ZrCl, sheet by r2SCAN => mean density of states in a window of roughly ±0.2 eV centred on E_F 0.192 states/eV per atom
rocksalt gadolinium mononitride, +1% biaxial strain in the (110) plane, other dimensions held by PBE => net magnetic moment μ 3.50 μB/atom [measured: unstrained GdN (Fm-3m): saturation moment per atom = 3.5 μB]
ZnCdTeSe (space group R3m), +2.4% shear strain between [1-100] and [0001] by PBEsol => average nearest-neighbour interatomic distance 2.536 Å, shortest bond length from Te to its first coordination sphere 2.628 Å, largest Te–ligand distance in the first coordination shell 2.804 Å
LaAgTa2O7 (space group I-4m2), -3% uniaxial strain along [110], other dimensions held by PBEsol => energy difference ΔE with respect to the unstrained lattice 9.495 meV atom⁻¹, uniaxial stress (tension positive) -7.130 GPa
Sn2LuKO6 (space group Amm2) by SevenNet-l3i5 (machine-learned potential) => formation energy -2.03 eV per atom
InSc2BN4 (space group P3m1) by GW (G0W0 from PBE) => calculated direct band gap 1.669 eV
CsRb2Mn2F7 (space group I4/mmm) by PBE+U => volume per atom 18.0 Å³ per atom
ZrSrN2 (space group R-3m) by LDA => calculated band gap E_g 0.21 eV
Al2GaIn4P7 (space group R3m), +1.5% uniaxial strain along [11-20] by SevenNet-0+D3(BJ) (machine-learned potential) => volume per atom 23.2 Å³ per atom
scandium aluminate (space group C2/m), +3% biaxial strain in the (001) plane by PBEsol (remark: doubtful) => effective mass of electrons 1.55 m_e
AlRuLi2 (space group F-43m) by r2SCAN => calculated band gap E_g 0.00 eV
SnBaO2, 2D sheet, on the lattice of PbSnO2 by PBEsol (remark: doubtful) => E_vac − E_VBM 4.49 eV
α-NiS (space group P63/mmc), +3.6% biaxial strain in the (0001) plane, other dimensions held by PBE => calculated band gap E_g 0.00 eV [measured: unstrained NiS (hexagonal NiAs-type, low-temperature phase, P63/mmc): band gap = 0.15 eV (single crystal, optical reflectivity)]
TiCl2, sheet by r2SCAN => vacuum work function 4.10 eV
SnGe2SiO8 (space group P3) by PBEsol => reciprocal of the direction-averaged inverse hole effective mass 2.707 m_e
dolomite-type CdMgC2O6 (space group R-3) by WC (remark: doubtful: it includes the strain energy of another functional's geometry) => formation energy -1.72 eV per atom
Ga6AlScO12 (space group P1), -0.75% biaxial strain in the (001) plane by PET-MAD-S 1.6 (machine-learned potential) => volume per atom 10.6 Å³ per atom
BiAuNF (space group P3m1) by PBEsol+D3(BJ) => mean density of states in a window of roughly ±0.2 eV centred on E_F 0.444 states/eV per atom, mean magnitude of the group velocity on the Fermi surface 5.605 10⁵ m/s
MoTiSr3O7 (space group I4mm), +3% biaxial strain in the (100) plane, other dimensions held by PBEsol => mean density of states in a window of roughly ±0.4 eV centred on E_F 0.245 states/eV per atom
ordered Mg0.5Zn0.5O (space group P-4m2), +1% biaxial strain in the (001) plane by SCAN => energy difference ΔE with respect to the unstrained lattice 0.752 meV atom⁻¹, mean in-plane stress σ_∥ (positive = tensile) 0.959 GPa
ordered KCl0.75Br0.25 (space group R-3m), +2% biaxial strain in the (0001) plane by PBEsol (remark: without LO-TO splitting) => highest optical phonon frequency at Γ 180 cm-1
ZrGeSiO6 (space group P2), at 5 GPa by PBE => calculated band gap E_g 4.67 eV
ZnMg6O7 (space group R-3m), -1.6% uniaxial strain along [0001] by rigid-ion Morse (force field) => energy difference ΔE with respect to the unstrained lattice 2.015 meV atom⁻¹, uniaxial stress (tension positive) -4.217 GPa
SbTiO3 (space group P4mm) by rSCAN => mean density of states in a window of roughly ±0.2 eV centred on E_F 0.217 states/eV per atom, spin polarization around the Fermi energy 78.68 %, largest single-site spin moment (m_max) 0.735 μB